First-principles data

corundum-type V2O3 (R-3c) by DFT (PBEsol) (remark: doubtful) -> atomic volume 9.4 Å3/atom [expt.: volume = 9.88 Å³/atom (diffraction)]
ClLiO₂ (C2/c) by DFT (PBEsol) -> atomic volume 12.0 Å3/atom [expt.: ClLiO2 (P42/ncm): volume = 14.35 Å³/atom (293 K, diffraction)]
Sn3Ge2 (R3m) by DFT (PBEsol) -> atomic volume 29.9 Å3/atom
manganese monogermanide (MnGe) (P6/mmm) by HISS (remark: doubtful) -> atomic volume 19.1 Å3/atom
TeS3 (R-3c) by optB88-vdW -> atomic volume 22.0 Å3/atom
RbAgS (P63/mmc) by PBEsol+D3(BJ) -> atomic volume 24.9 Å3/atom
CaZrB4 (P6/mmm) by HSEsol+SOC -> atomic volume 11.0 Å3/atom
ordered FrNaTe₀.₇₅Se₀.₂₅ (I4mm), ε_[110] = +3%, uniaxial by r2SCAN+D3(BJ) -> atomic volume 39.7 Å3/atom